Simulation summary

formula, space group, case, measured, functional, result
L12-ordered Fe₃Au, -, -, -, PET-OMat-S (machine-learned potential), formation energy per atom 0.1 eV atom⁻¹
rock-salt CsCl, Fm-3m, at 2 GPa, CsCl (Fm-3m) at ambient pressure: volume 43.24 Å³/atom (diffraction), MS2, atomic volume 39 Å³/atom
Al1 B3 P4, C2/m, -, -, DFT-LDA, DOS near E_F (about ±0.4 eV) 0.145 states/eV per atom
Mo1 O6 Ta3, R3, +0.5% uniaxial strain along [0001], -, GGA-PBEsol, atomic volume 11 Å³/atom